Task: estimate the r2SCAN result for Ti₃Au₂ (space group I4/mmm, No. 139).
Answer: V/N 17.0 Å3/atom

Q: What does MEAM (force field) give for MoPt₂ (space group Immm, No. 71) ((100) in-plane biaxial strain of -1.6%)?
A: The V/N is 14.6 Å3/atom.
In the lab, unstrained MoPt2 (Immm) shows a volume of 15.06 Å³/atom (diffraction).